DFT results

Crystal	Space group	System	Theory	Remark	Result	expt.
Ba2SrZr3O9	P4/mmm	-	PBE	-	Voigt–Reuss–Hill shear modulus 90.16 GPa; VRH-averaged elastic modulus E 225.5 GPa; elastic stiffness constant C11 297.0 GPa; elastic stiffness constant C12 78.18 GPa; elastic stiffness constant C13 76.89 GPa	-
ordered Sn0.2Si0.8C	R3m, #160	-	PET-MAD-S 1.6 (machine-learned potential)	-	Voigt–Reuss–Hill shear modulus 147.4 GPa; VRH-averaged elastic modulus E 353.4 GPa; elastic stiffness constant C11 411.3 GPa; elastic stiffness constant C12 106.2 GPa; elastic stiffness constant C13 62.54 GPa; elastic stiffness constant C33 475.3 GPa	-
B2 NiAl	Pm-3m	-	EAM (force field)	-	Voigt–Reuss–Hill shear modulus 24.30 GPa; VRH-averaged elastic modulus E 67.42 GPa; elastic stiffness constant C11 104.2 GPa; elastic stiffness constant C12 97.28 GPa; elastic stiffness constant C44 65.41 GPa	shear modulus 70 GPa (single crystal, aggregate average of measured single-crystal constants), Young's modulus 188 GPa, C11 212 GPa (B2, single crystal, 298 K), C12 137 GPa, C44 113 GPa (β2 (CsCl type), single crystal, 298 K)
ordered Sn0.5Si0.5O2	F-43m, #216	-	PBEsol	-	Voigt–Reuss–Hill shear modulus 22.70 GPa; VRH-averaged elastic modulus E 63.68 GPa; elastic stiffness constant C11 124.3 GPa; elastic stiffness constant C12 101.9 GPa; elastic stiffness constant C44 36.28 GPa	-
Pb6SSe2Te3	C2/m	-	PET-OMAD-S (machine-learned potential)	-	Voigt–Reuss–Hill shear modulus 21.61 GPa; VRH-averaged elastic modulus E 56.01 GPa	-
CaPbSb4O12	P-31m, #162	-	MACE-MPA-0 (machine-learned potential)	-	Voigt–Reuss–Hill shear modulus 48.39 GPa; VRH-averaged elastic modulus E 123.8 GPa; elastic stiffness constant C11 220.8 GPa; elastic stiffness constant C12 95.71 GPa; elastic stiffness constant C13 46.64 GPa; elastic stiffness constant C33 103.6 GPa	-
InCrV2O8 (indium chromium vanadium oxide)	C2/m, #12	-	PET-OMat-S (machine-learned potential)	-	Voigt–Reuss–Hill shear modulus 46.06 GPa; VRH-averaged elastic modulus E 116.9 GPa; Poisson's ratio (Voigt–Reuss–Hill average) 0.269; longitudinal acoustic velocity (polycrystalline average) 5.939 km/s; transverse elastic wave velocity in the polycrystal 3.338 km/s; θD from the mean sound velocity 467.0 K	-
MgCdZnS3 (magnesium cadmium zinc sulfide)	P3m1, #156	-	PET-MAD-S 1.6 (machine-learned potential)	-	Voigt–Reuss–Hill shear modulus 38.01 GPa; VRH-averaged elastic modulus E 99.38 GPa; elastic stiffness constant C11 135.9 GPa; elastic stiffness constant C12 65.45 GPa; elastic stiffness constant C13 54.02 GPa; elastic stiffness constant C33 154.8 GPa	-
hexagonal Na3P	-	-	LDA	-	Voigt–Reuss–Hill shear modulus 17.76 GPa; VRH-averaged elastic modulus E 44.39 GPa; elastic stiffness constant C11 58.95 GPa; elastic stiffness constant C12 23.33 GPa; elastic stiffness constant C13 7.61 GPa	-
Cu3Sc2AlO6 (copper scandium aluminum oxide)	C2/m, #12	-	SevenNet-0 (machine-learned potential)	-	Voigt–Reuss–Hill shear modulus 50.29 GPa; VRH-averaged elastic modulus E 134.6 GPa; Poisson's ratio (Voigt–Reuss–Hill average) 0.338; longitudinal acoustic velocity (polycrystalline average) 6.678 km/s; transverse elastic wave velocity in the polycrystal 3.301 km/s; θD from the mean sound velocity 480.6 K	-
wurtzite GaSb	P63mc, #186	-	PET-OMat-S (machine-learned potential)	-	Voigt–Reuss–Hill shear modulus 27.45 GPa; VRH-averaged elastic modulus E 68.04 GPa; elastic stiffness constant C11 82.82 GPa; elastic stiffness constant C12 28.50 GPa; elastic stiffness constant C13 19.09 GPa; elastic stiffness constant C33 92.91 GPa	GaSb (F-43m): shear modulus 34 GPa (polycrystal, 298 K); GaSb (zincblende, F-43m): Young's modulus 88 GPa (isotropic polycrystal average)
CuAu-I-type GaAs0.5Sb0.5	-	lattice fixed to that of Al2AsSb	PBEsol	doubtful: the k-mesh, or the interpolation on it, may be too coarse	Voigt–Reuss–Hill shear modulus 31.93 GPa; VRH-averaged elastic modulus E 80.82 GPa; elastic stiffness constant C11 100.7 GPa; elastic stiffness constant C12 30.95 GPa; Poisson's ratio (Voigt–Reuss–Hill average) 0.266; longitudinal acoustic velocity (polycrystalline average) 4.308 km/s	-
RbCaF3 (rubidium calcium fluoride)	Pm-3m, #221	-	PET-OMat-S (machine-learned potential)	-	Voigt–Reuss–Hill shear modulus 26.05 GPa; VRH-averaged elastic modulus E 66.12 GPa; elastic stiffness constant C11 99.58 GPa; elastic stiffness constant C12 21.75 GPa; elastic stiffness constant C44 19.81 GPa; Poisson's ratio (Voigt–Reuss–Hill average) 0.269	shear modulus 27.28 GPa (cubic perovskite, 298 K, Hill average of measured single-crystal elastic constants, ultrasonic pulse), Poisson's ratio 0.27 (cubic perovskite, 298 K, Hill average of measured single-crystal elastic constants, ultrasonic pulse)
K2PdO2	Immm	-	PBEsol	-	Voigt–Reuss–Hill shear modulus 14.98 GPa; VRH-averaged elastic modulus E 41.32 GPa; Poisson's ratio (Voigt–Reuss–Hill average) 0.379; longitudinal acoustic velocity (polycrystalline average) 4.246 km/s; transverse elastic wave velocity in the polycrystal 1.875 km/s	-
Mo3Si3C5	Cm, #8	-	PET-OMat-S (machine-learned potential)	-	Voigt–Reuss–Hill shear modulus 101.6 GPa; VRH-averaged elastic modulus E 260.6 GPa	-
ZnAl2SnO6 (zinc aluminum tin oxide)	P-3m1, #164	-	PBE+D3(BJ)	doubtful	Voigt–Reuss–Hill shear modulus 53.94 GPa; VRH-averaged elastic modulus E 135.0 GPa; elastic stiffness constant C11 281.7 GPa; elastic stiffness constant C12 111.2 GPa; elastic stiffness constant C13 52.73 GPa; elastic stiffness constant C33 63.55 GPa	-
NaScZr2O6 (sodium scandium zirconium oxide)	Fm-3m, #225	-	MACE-MPA-0 (machine-learned potential)	-	Voigt–Reuss–Hill shear modulus 70.12 GPa; VRH-averaged elastic modulus E 183.2 GPa; elastic stiffness constant C11 321.4 GPa; elastic stiffness constant C12 75.30 GPa; elastic stiffness constant C44 47.23 GPa; Poisson's ratio (Voigt–Reuss–Hill average) 0.306	-
intermetallic Ta2WRu9	P4/mmm, #123	-	SevenNet-0 (machine-learned potential)	-	Voigt–Reuss–Hill shear modulus 42.24 GPa; VRH-averaged elastic modulus E 120.7 GPa; elastic stiffness constant C11 332.7 GPa; elastic stiffness constant C12 253.2 GPa; elastic stiffness constant C13 264.1 GPa; elastic stiffness constant C33 316.3 GPa	-
Sn6S5Se	P-3m1	-	PBEsol	-	Voigt–Reuss–Hill shear modulus 32.89 GPa; VRH-averaged elastic modulus E 83.58 GPa; elastic stiffness constant C11 103.2 GPa; elastic stiffness constant C12 31.50 GPa; elastic stiffness constant C13 47.84 GPa; elastic stiffness constant C33 85.92 GPa	-
Sc5InN6 (scandium indium nitride)	P4/mmm, #123	-	PET-MAD-S 1.6 (machine-learned potential)	-	Voigt–Reuss–Hill shear modulus 149.1 GPa; VRH-averaged elastic modulus E 356.3 GPa; elastic stiffness constant C11 408.9 GPa; elastic stiffness constant C12 73.85 GPa; elastic stiffness constant C13 106.1 GPa; elastic stiffness constant C33 361.4 GPa	-
Sr2ZrPbO6 (strontium zirconium lead oxide)	P4/mmm, #123	-	WC	-	Voigt–Reuss–Hill shear modulus 77.21 GPa; VRH-averaged elastic modulus E 195.9 GPa; elastic stiffness constant C11 241.8 GPa; elastic stiffness constant C12 116.2 GPa; elastic stiffness constant C13 67.06 GPa	-
Cr2WMoN4	P3m1	P3m1 order with 14% unlike pairs	MACE-MPA-0 (machine-learned potential)	-	Voigt–Reuss–Hill shear modulus 172.4 GPa; VRH-averaged elastic modulus E 448.2 GPa; elastic stiffness constant C11 578.0 GPa; elastic stiffness constant C12 265.8 GPa; elastic stiffness constant C13 234.8 GPa; elastic stiffness constant C33 751.7 GPa	-
Cs2TaBiS6	Fm-3m	-	PET-OMAD-S (machine-learned potential)	-	Voigt–Reuss–Hill shear modulus 17.59 GPa; VRH-averaged elastic modulus E 47.14 GPa; elastic stiffness constant C11 113.2 GPa; elastic stiffness constant C12 17.05 GPa; elastic stiffness constant C44 7.57 GPa	-
Mg4VN4	P-43m	-	MACE-MPA-0 (machine-learned potential)	-	Voigt–Reuss–Hill shear modulus 78.36 GPa; VRH-averaged elastic modulus E 195.2 GPa; elastic stiffness constant C11 248.5 GPa; elastic stiffness constant C12 67.27 GPa; elastic stiffness constant C44 71.10 GPa; Poisson's ratio (Voigt–Reuss–Hill average) 0.245	-